First-principles data

## Y₂Te₃ (space group No. 70), Ca on the Y site (CaY) (site 1 of 2), 1 in 16
r2SCAN results
a-axis lattice constant: 8.748 angstrom
cell parameter along the b axis: 12.34 angstrom
lattice constant c: 26.25 angstrom
average distance from the dopant site to its 6 nearest neighbors: 3.154 angstrom
volume change per atom: -0.049 %

## Pd2Sn (space group Pnma), Bi substituting for Sn, 1 in 8
r2SCAN results
a-axis lattice constant: 5.706 angstrom
cell parameter along the b axis: 4.374 angstrom
lattice constant c: 8.193 angstrom
average distance from the dopant site to its 10 nearest neighbors: 2.869 angstrom
volume change per atom: 1.410 %

## stannite Cu₂HgGeS₄ (space group No. 121), vanadium on the Ge site, 1 in 4
r2SCAN results
a-axis lattice constant: 5.511 angstrom
lattice constant c: 10.47 angstrom
average distance from the dopant site to its 4 nearest neighbors: 2.240 angstrom
volume change per atom: -0.128 %

## CaRhSi (space group P4/nmm)
r2SCAN results
a-axis lattice constant: 4.109 angstrom
lattice constant c: 6.939 angstrom
ρ: 4.848 g/cm^3
mean NN distance: 2.638 angstrom
shortest interatomic distance: 2.417 angstrom

## Cs₃GeF₇ (space group No. 127)
r2SCAN results
a-axis lattice constant: 8.351 angstrom
lattice constant c: 6.258 angstrom
experiment: a = 8.402, c = 6.253 Å (diffraction)

## Pb₇S₃Se₄ (space group No. 8), As on the S site (AsS) (site 2 of 3), 1 in 9
r2SCAN results
a-axis lattice constant: 7.433 angstrom
cell parameter along the b axis: 4.288 angstrom
lattice constant c: 24.88 angstrom
average distance from the dopant site to its 6 nearest neighbors: 2.972 angstrom
volume change per atom: -0.160 %

## Pb₈SSe₃Te₄ (space group No. 166)
r2SCAN results
a-axis lattice constant: 8.953 angstrom
lattice constant c: 21.91 angstrom

## PtCuTe₄ (space group No. 10), Co on the Cu site (CoCu), 1 in 8
r2SCAN results
a-axis lattice constant: 5.316 angstrom
cell parameter along the b axis: 3.995 angstrom
lattice constant c: 7.044 angstrom
average distance from the dopant site to its 6 nearest neighbors: 2.573 angstrom
volume change per atom: -1.110 %